Simulation summary

Formula  Space group  System  Functional  Remark  net magnetization [μB/atom]  measured
W₂Co₃Si Laves phase  -  -  PBE  -  0.0  -
MgFe6Ga6  P6/mmm  -  PBEsol  doubtful  0.8  -
Co₂NiIn  I4/mmm  +2.4% biaxial strain parallel to (001), zero out-of-plane strain  rVV10  -  0.8  -
La3Mn3Sb4  Fdd2  -  PBE  -  0.0  -
BaCoV₃O₁₀  P1̄  -  PBE+U  -  0.0  -
RuNiCo₃  I4mm  -  PBEsol  -  1.3  -
CuCrPbO₄  C2/m  -  PBE+U  -  0.0  -
cubic Mo₄GaSe₈  -  under biaxial strain of +1.2% in the (110) plane  PBEsol  -  0.1  -
WFe  Cmmm  -  r²SCAN  -  0.0  -
PtReSe4  P3m1  at 0.5 GPa  PBE  -  0.2  -
Hf4Cr3N7  C2/m  -  r²SCAN  -  0.6  -
CaCuFeF₇  C2/c  -  PBE+U  -  0.0  -
CaCu5-type LaNi5  P6/mmm  +1.6% biaxial strain in the (0001) plane  PBE  -  0.2  -
PdMnBO₄  Pnma  -  r²SCAN  -  0.6  -
AgCrS₂  R3m  +2% strain along the [0001] axis, no transverse cell relaxation  PBE  -  0.8  -
RuCo  R3̄m  -  WC  not the ground state; doubtful  0.2  -
CaMnF₄  I4/mcm  under biaxial strain of +2.4% in the (001) plane  r²SCANh  -  0.8  -
TiVO₄  Pc  under biaxial strain of -3% in the (010) plane  PBEsol  -  0.2  -
MnBi2S4  R-3m  -  optB88-vdW  -  0.7  -
NiFe  R3̄m  -  WC  -  1.6  Fe0.5Ni0.5 (alloy, Fm-3m): saturation moment per atom = 1.65 μB (magnetisation)
Fe₃TlTe₃  P6₃/m  -  PBEsol  -  0.9  -
double perovskite Ba₂CoWO₆  -  -  WC  -  0.3  saturation moment per atom = 0.21 μB (in a saturating field, 1.6 K, pulsed-field magnetization)
CdCuSn2O6  R3  -  PBE  -  0.1  -
FeNiAgPb  P4mm  -  PBEsol  -  0.8  -
RuRh  Pm3̄m  -  r²SCAN  -  1.1  -
CrBr₃  -  ultrathin sheet  WC  -  0.8  -
fct PtCo  -  -  PBEsol  not the ground state  0.0  net moment = 1.2 μB/atom
FePb₂TaO₆  Pmma  -  LDA  not the ground state  0.4  -
KEuPd5Ag5  Cmm2  -  r²SCAN  -  0.6  -
CdNi2O4  Fd-3m  on the lattice of ZnNi2O4  PBEsol  -  0.3  -
Mn₃Fe₃GaSi  R3m  [0001] axis strained uniaxially by +1.5%  LAK  -  1.9  -
CdCrS₂  R3m  -  PBEsol  -  1.0  -